Sn3Ge2 (Imm2, No. 44), under uniaxial strain of -1.5% in the [001] direction; r²SCAN; cell volume per atom 29.8 A^3/atom
C11H17NO3 (P1, No. 1), P = 2 GPa; BEEF-vdW; cell volume per atom 8.1 A^3/atom [experiment: C11H17NO3 (P1) at ambient pressure: volume 8.79 Å³/atom (150 K, diffraction)]